Simulation summary

SevenNet-l3i5 (machine-learned potential) run on hcp Sc (P63/mmc) finished: volume per atom = 24.7 Å^3/atom [experimental value: volume = 25.00 Å³/atom (diffraction)]
PET-OMat-S (machine-learned potential) run on tetragonal Ti2PtAu (P4/mmm, tetragonal) finished: volume per atom = 16.2 Å^3/atom